First-principles data

- ScTaB4 (space group Immm): DFT-r2SCAN mean atomic volume 9.4 Å³ per atom
- OsIn3 (space group P42/mnm): DFT-PBEsol mean atomic volume 22.3 Å³ per atom
- WMoO6 (space group R3m), at 4 GPa: DFT-r2SCAN mean atomic volume 13.7 Å³ per atom
- HfNb2C2 (space group C2/m): DFT-PBEsol mean atomic volume 13.6 Å³ per atom
- Ca4Sc6O13 (space group I-43m): DFT-PBEsol mean atomic volume 17.6 Å³ per atom
- Sc2CuAgSe4 (space group Cm), at 1.5 GPa: DFT-PBEsol mean atomic volume 20.7 Å³ per atom
- HfSe (space group P-6m2): PBEsol+SOC mean atomic volume 18.7 Å³ per atom
- CaRhCu4 (space group F-43m): vdW-DF3-opt2 mean atomic volume 14.0 Å³ per atom
- Mg2Zn2S3Te (space group Amm2), -2.4% uniaxial strain along [010]: DFT-HSE06 mean atomic volume 23.4 Å³ per atom
- MgHg2MnTe4 (space group P-4m2): WC (remark: not the ground state) mean atomic volume 33.0 Å³ per atom
- TaV2SiC4 (space group P3m1): DFT-r2SCAN mean atomic volume 11.8 Å³ per atom
- SrZnOTe (space group P63mc): DFT-r2SCAN mean atomic volume 23.5 Å³ per atom
- RbLi2Bi (space group Pmmn): DFT-HSE06 mean atomic volume 31.2 Å³ per atom
- Li2InAlSe2S2 (space group C2): vdW-DF2 mean atomic volume 24.7 Å³ per atom
- HgAs2 (space group Fmmm): r²SCAN+rVV10+SOC mean atomic volume 24.0 Å³ per atom
- NbMo3 (space group P4/mmm): DFT-r2SCAN mean atomic volume 16.2 Å³ per atom
- Os4Al3Si (space group P4/mmm): DFT-PBEsol mean atomic volume 13.2 Å³ per atom
- SrBaNI (space group P-3m1): DFT-r2SCAN mean atomic volume 29.4 Å³ per atom
- TiGe (space group P-6m2): DFT (LDA) mean atomic volume 20.1 Å³ per atom
- InGa4AlNP5 (space group Cm): DFT-PBEsol mean atomic volume 19.3 Å³ per atom
- SrMg6InGa (space group P4mm): DFT-r2SCAN mean atomic volume 24.6 Å³ per atom
- rock-salt cadmium monoxide, -2.4% uniaxial strain along [001]: PET-OMat-S (machine-learned potential) mean atomic volume 13.6 Å³ per atom; vs observed: unstrained CdO (Fm-3m): volume 12.94 Å³/atom (diffraction)
- Ag2CdGeSeTe3 (space group Cm), +2% uniaxial strain along [100]: DFT-HSE06 mean atomic volume 31.1 Å³ per atom
- ScZrP2 (space group R-3m): TM mean atomic volume 18.2 Å³ per atom
- Zn2CdHgSe4 (space group I-42m): DFT-PBEsol mean atomic volume 25.2 Å³ per atom
- ZrOHI (space group R-3m), at 4 GPa: PET-OMAD-S+D3(BJ) (machine-learned potential) mean atomic volume 14.1 Å³ per atom
- TiMoIr3Co3 (space group P-4m2): DFT-HSE06 mean atomic volume 12.7 Å³ per atom
- Y3LuCo4 (space group Cm), at 5 GPa: PET-MAD-S 1.6 (machine-learned potential) mean atomic volume 18.6 Å³ per atom
- Ba2SrCaC4O12 (space group Pm): DFT-HSE06 mean atomic volume 14.2 Å³ per atom
- Sr8RuIr3 (space group Pm-3m): MACE-MPA-0 (machine-learned potential) mean atomic volume 33.1 Å³ per atom
- NbSnS2Se2 (space group P-6m2), at 0.5 GPa: DFT (LDA) mean atomic volume 20.3 Å³ per atom
- Au2NiIn (space group I-4m2): WC mean atomic volume 16.3 Å³ per atom